Calculated properties

[PBEsol] tetragonal PdNi6Al (P4/mmm), biaxially strained by -1.6% in the (001) plane: volume = 11.1 Å³/atom
[HSE06@PBE] CuPt-type InGaP2, biaxially strained by -1.2% in the (10-10) plane: theoretical band gap = 1.26 eV; vs experimental value: unstrained Ga0.5In0.5P (CuPt-ordered, R3m): band gap = 1.85 eV (298 K, ordered alloy, smallest gap observed)
[r2SCAN] monoclinic VCuI2F (P2/m) (remark: doubtful: it includes the strain energy of another functional's geometry): energy of formation = -1.05 eV/atom
[PBEsol] hexagonal Ti3SeS2 (P-6m2), +1% strain along [0001], no Poisson relaxation: theoretical band gap = 0.00 eV
[PBE] orthorhombic Fe2PtNi (Cmmm), biaxially strained by -2% in the (010) plane: net moment = 1.57 μB/atom
[PBEsol] monoclinic SiSn (Cm), uniaxial strain ε = -3% along [010]: density of states within about 0.2 eV of the Fermi level = 0.125 states/eV per atom, energy relative to the unstrained cell = 6.812 meV/atom, uniaxial stress, positive in tension = -2.519 GPa
[SevenNet-0 (machine-learned potential)] trigonal V6CN2 (P312) (remark: without LO-TO splitting): top optical phonon = 571 cm-1
[r2SCAN] tetragonal AlNi (P4/mmm), fixed AlCu cell: bulk modulus = 110 GPa; vs experimental value: unstrained AlNi (Pm-3m): bulk modulus = 158 GPa
[MS2] trigonal WSnS3Te (P3m1) (remark: doubtful: it includes the strain energy of another functional's geometry): energy of formation = -0.20 eV/atom
[PET-MAD-S 1.6 (machine-learned potential)] Hf4CN3 (Cmmm): volume = 11.9 Å³/atom
[PET-OMat-S (machine-learned potential)] TaNbP2 (P4/mmm): energy of formation = -0.50 eV/atom
[PET-OMat-S (machine-learned potential)] orthorhombic Ru7Ni3 (Amm2): lowest optical phonon at the zone centre (negative if imaginary) = 81.72 cm⁻¹
[PBEsol] monoclinic GeSi3 (Cm): shortest distance from Si to its first shell of neighbours = 2.351 Å, longest distance from Si to its first shell of neighbours = 2.410 Å
[PBEsol] Ti2TaNbSi8 (Pm): volume = 14.3 Å³/atom
[PBEsol] orthorhombic GeSi2O6 (C222), uniaxial strain ε = +1% along [001]: volume = 14.7 Å³/atom
[HSE06@PBE] wurtzite magnesium telluride, biaxially strained by -3% in the (10-10) plane: theoretical band gap = 3.14 eV; vs experimental value: unstrained MgTe (β, wurtzite, P63mc): band gap = 3.49 eV (direct)